How well do first-principles methods describe monoclinic CuF2 (P21/c)?

Cohesive energy. Calculations give 3.32 eV/atom with the RPA on formation and cohesion (on r²SCAN's orbitals), 3.32 eV/atom with RPA, on the r²SCAN structure, 3.72 eV/atom with r²SCAN and 3.82 eV/atom with r²SCAN+rVV10. In the lab it is 3.55 eV per atom (heats of formation).

Volume. Calculations give 11.73 Å³/atom with LAK, 12.21 Å³/atom with GGA-PBE, 11.48 Å³/atom with r²SCAN, 12.92 Å³/atom with BLYP, 11.79 Å³/atom with PBE0, 11.43 Å³/atom with PET-MAD-S 1.6 (machine-learned potential), 10.8 Å³/atom with LDA, 11.71 Å³/atom with r²SCAN-L, 12.26 Å³/atom with MACE-MPA-0 (a learned potential that was trained on PBE), at its own relaxed structure and not DFT's, 11.85 Å³/atom with rev-vdW-DF2, 11.47 Å³/atom with HSE06+D3, 11.83 Å³/atom with HSE, 11.27 Å³/atom with HSEsol and 11.47 Å³/atom with GGA-PBEsol. In the lab it is 11.57 Å³/atom (diffraction) and 11.45 Å³/atom (diffraction).

Density. Calculations give 4.92 g/cm³ with r²SCAN+U, 4.75 g/cm³ with HSE, 4.9 g/cm³ with GGA-PBEsol, 4.98 g/cm³ with r²SCAN+rVV10, 4.94 g/cm³ with r²SCAN+D4, 4.9 g/cm³ with r²SCAN and 4.602 g/cm³ with GGA-PBE. Experiment gives 4.85 g/cm³.